DFT results

DFT-PBE run on ordered Ga0.5Al0.5 in R-3m, Sn-on-Al substitution, 1 of 16 replaced (remark: doubtful) finished: D(E) averaged from about 0.4 eV below to about 0.4 eV above EF = 0.403 states/eV per atom
PBE+D3(BJ) run on CuTe in Fm-3m finished: atomic volume = 20 Å^3/atom; vs measured: CuTe (Pmmn): volume = 22.45 Å³/atom (diffraction)
HSE06@PBE run on PdPtCl4 in Pc, sheet, 1 layer (remark: doubtful) finished: valence band maximum below the vacuum level = 7.4 eV
HSE06@PBE run on rutile-type MgF2, (001) biaxial strain, ε∥ = +1.5% finished: calculated widest band gap in the vicinity of the Fermi level = 8.991 eV, calculated HOMO-LUMO gap = 8.991 eV; vs measured: unstrained MgF2 (P42/mnm): band gap = 12.4 eV (reflectance)
PBE+D3 run on Ag11CuSn4 in Pmm2, Ge substituting for Sn (site 1 of 4), 25% Ge finished: D(E) averaged from about 0.4 eV below to about 0.4 eV above EF = 0.257 states/eV per atom
DFT-PBE run on Sn2Co3S2 in R-3m, Ge-on-Sn substitution (6-fold site), 1 of 8 replaced finished: D(E) averaged from about 0.4 eV below to about 0.4 eV above EF = 0.550 states/eV per atom, near-EF spin polarization = 14.76 %, total spin magnetic moment of the cell = 2.397 μ_B, largest atomic spin magnetic moment = 0.213 μ_B
DFT-PBEsol run on ZnCuO2 in P3m1, neutral vacancy on the O sublattice (site 1 of 6), 48-site supercell finished: D(E) averaged from about 0.4 eV below to about 0.4 eV above EF = 0.594 states/eV per atom
PET-OMAD-S (machine-learned potential) run on ordered Ge1.5Si1.5N4 in P-6, neutral Cu interstitial, 28 atoms per supercell, pure elements as reference finished: defect formation energy = 1.7 eV
DFT-r2SCAN run on NbTaCN in P3m1, neutral vacancy on the N sublattice, 36-site supercell finished: D(E) averaged from about 0.4 eV below to about 0.4 eV above EF = 0.464 states/eV per atom
DFT-HSE06 run on BiScSb2Se2Te4, nanosheet finished: calculated VBM–CBM gap = 1.3 eV
DFT-PBEsol run on Ga2Cu in Fm-3m, (110) surface, 8.1 Å film finished: surface energy per unit area = 1.1 J/m^2
HSE06@PBE run on GaP, (110) film, about 10 Å thick, with As for the outermost P finished: CBM depth below vacuum = 4.0 eV
DFT (LDA) run on rutile SnO2 in P4_2/mnm, (0 0 1) facet, 6.5 Å thick film finished: CBM depth below vacuum = 6.5 eV; vs measured: SnO2 (P42/mnm): electron affinity = 4.8 eV
DFT (LDA) run on PdFe in P6_3/mmc, (10-10) facet, 9.3 Å thick film finished: vacuum work function = 5.2 eV
DFT-r2SCAN run on ordered Ga0.5Al0.5P in R3m, neutral Al-on-P antisite (next to 3 Ga and 1 P), 28 atoms per supercell, pure elements as reference finished: defect formation energy = 2.2 eV
DFT (LDA) run on zincblende BeSe in F-43m, neutral H interstitial, 54-site supercell (remark: doubtful: the moment doesn't fit the electron count, so bands are partly filled on this k-mesh) finished: total spin magnetic moment of the cell = 0.749 μ_B, largest atomic spin magnetic moment = 0.161 μ_B